First-principles data

Compound	Symmetry	System	measured	Theory	Remark	Result
InBGaAl₂N₅	R3m	-	-	PET-OMAD-S (machine-learned potential)	without LO-TO splitting	maximum zone-center phonon frequency (no LO-TO splitting) 1105 cm-1
SiGe	R3̄m	under biaxial strain of -0.5% in the (112̄0) plane	-	DFT (LDA)	-	lowest optical-branch frequency at the BZ center (negative for an imaginary mode) 77.48 cm-1
BiFePb₂O₆	Fm3̄m	at 5 gigapascals	-	DFT-PBEsol	not the ground state	volume per atom 13.0 Å³/atom
Tl3AsSe2S	Cm	at 2 GPa	-	GW (G0W0@PBEsol)	-	calculated Eg 0.46 eV
GeSiO4	P-6m2	at 2 GPa	-	DFT-PBEsol	doubtful	direction-averaged hole mass mh (harmonic mean) 1.800 m_0
Ag₂BaSe₂	I4/mmm	-	-	WC	-	formation energy -0.96 eV atom⁻¹
Nb₂VScO₈	C222	cell parameters taken from ScAlNb₂O₈	-	WC	-	magnetization M 0.15 μ_B/atom
MnCrO₄	P2₁/m	-1.6% uniaxial strain parallel to [001]	-	MACE-MPA-0 (machine-learned potential)	-	strain energy 1.208 meV/atom; uniaxial tensile stress (negative in compression) -2.117 GPa
AlB2-type titanium diboride	P6/mmm	-	shear modulus = 264.3 GPa, Young's modulus = 560 GPa (298 K), C11 = 690 GPa (hexagonal, single crystal, 298 K), C12 = 48 GPa (single crystal, dynamic resonance), C13 = 93 GPa (single crystal, dynamic resonance)	DFT-PBEsol	-	electronic density of states near the Fermi level (within about 0.2 eV) 0.134 states/eV per atom; VRH shear modulus G 270.7 GPa; VRH-averaged elastic modulus E 606.0 GPa; stiffness matrix element C11 677.9 GPa; stiffness matrix element C12 69.99 GPa; stiffness matrix element C13 109.8 GPa
Ta2MoN3	P-6m2	-	-	WC	-	electronic density of states near the Fermi level (within about 0.2 eV) 0.386 states/eV per atom
LaLuAl2O6	Fm-3m	-	-	PBE0@PBE	-	calculated Eg 5.71 eV
NiPtGeSi	Pm	under biaxial strain of +2% in the (100) plane	-	PET-OMat-S (machine-learned potential)	-	strain energy 5.449 meV/atom; ⟨σ∥⟩ (tension positive) 2.919 GPa